GaAl2P3 (P3m1) (on the lattice of GaAl2As3) was studied in r2SCANh, where its calculated band gap equals 2.2 eV.
Within GGA-PBE, CoNiSi₂ (P2₁, #4) (on the lattice of IrCoSi2) is found to have a calculated band gap of 0.0 eV.
Li2PdS2 (Immm) was studied in r2SCAN0, where its calculated band gap equals 2.7 eV.
Within rev-vdW-DF2, NiS₃Sn (R3m, #160) is found to have a calculated band gap of 0.0 eV.
Within HSEsol, stishovite (SiO2) (P42/mnm) is found to have a calculated band gap of 7.1 eV. Measurements on it find an optical gap of 8.75 eV (single crystal, 290 K, optical absorption threshold).
Within HSE06@PBE, a two-dimensional crystal of MoO₆W (-1.2% uniaxial strain along a shortest lattice vector) is found to have a calculated band gap of 3.0 eV.
Hf₂O₉Sr₃Zr (P4/mmm, #123) (-3% biaxial strain in the (001) plane) was studied in HSE06@PBE, where its calculated band gap equals 5.4 eV.
Ag₃Cu₂GaNi₂ (Pmmm, #47) (at 12 GPa) was studied in GGA-PBEsol, where its calculated band gap equals 0.0 eV.
Within GGA-PBE, GeN₄Pb₂Zr (Cm, #8) (-3% biaxial strain in the (100) plane) is found to have a calculated band gap of 1.5 eV.
fcc Fe (Fm-3m) was studied in PBE+rVV10L, where its calculated band gap equals 0.0 eV. Experimentally, it has a band gap of 0 eV (gamma, metallic, no gap).
Within GW (G0W0 from LDA), w-BN (P6₃mc, #186) (+1% uniaxial strain along [0001]) is found to have a calculated band gap of 7.0 eV. In experiments on unstrained BN (hexagonal, P63/mmc), the band gap is 6.4 eV (approximate).
Al₂SSe (P6̄m2, #187) was studied in GW (G0W0 from PBE), where its calculated band gap equals 2.2 eV.
Within HSE06@PBE, 1T-Se₂Sn (-2% biaxial strain in the (0001) plane) is found to have a calculated band gap of 1.0 eV. As measured, unstrained Se2Sn (trigonal, P-3m1) has a band gap of 0.97 eV (indirect).
Within GGA-PBEsol, Cu₆GaGe (Pmm2, #25) is found to have a calculated band gap of 0.0 eV.
LaCuOSe (P4/nmm) was studied in HSE, where its calculated band gap equals 2.7 eV. As measured, it has a band gap of 2.8 eV (ZrCuSiAs type).
face-centered cubic La was studied in WC, where its calculated band gap equals 0.0 eV. In experiments on it, the band gap is 0 eV (a metal, no gap).
Within GGA-PBE, GeHf₂O₆ (C222, #21) (+1.5% biaxial strain in the (100) plane, other dimensions held) is found to have a calculated band gap of 4.2 eV.
B2 MoW (Pm3̄m, #221) was studied in GGA-PBEsol, where its calculated band gap equals 0.0 eV.
Ga2Al2SbPAs2 (Aem2) was studied in HSE, where its calculated band gap equals 1.5 eV.
HfZrO4 (P-4m2) (-0.8% biaxial strain in the (110) plane) was studied in GGA-PBE, where its calculated band gap equals 4.3 eV.
Within r²SCAN, SiTiY (P4/nmm, #129) is found to have a calculated band gap of 0.0 eV.
Au₃CuSn₄ (C2/m, #12) (+2% biaxial strain in the (001) plane) was studied in TPSS, where its calculated band gap equals 0.0 eV.
Within HSE06@PBE, In2GaAlS6 (R3) (R3 order with 25% unlike pairs) is found to have a calculated band gap of 2.0 eV.
O₆Si₂Ti (C2, #5) was studied in WC, where its calculated band gap equals 4.1 eV.
Within HSE06@PBE, BaSrZr2O6 (Amm2) (+3% biaxial strain in the (010) plane) is found to have a calculated band gap of 4.8 eV.
BiGaO3 (R3c) (-0.75% biaxial strain in the (0001) plane) was studied in HSE06@PBE, where its calculated band gap equals 4.3 eV.
Within r²SCAN, CdMg₂O₆Zn₃ (Cm, #8) (-2.25% uniaxial strain along [001]) is found to have a calculated band gap of 1.6 eV.
Within GGA-PBE, MgScYO4 (Aem2) (at 6 GPa) is found to have a calculated band gap of 3.7 eV.
Within HSE, Pb2SrP2O8 (R-3m) is found to have a calculated band gap of 5.4 eV.
O₄SiZr (P3̄m1, #164) was studied in HSE, where its calculated band gap equals 5.3 eV. As measured, O4SiZr (amorphous) has a band gap of 6.0 eV.
Within DFT-LDA, Ta2WPtSi4 (Pm) is found to have a calculated band gap of 0.0 eV.
Within HSE06@PBE, S₃Se₅Sn₄ (Cm, #8) (+1% uniaxial strain along [100], other dimensions held) is found to have a calculated band gap of 1.0 eV.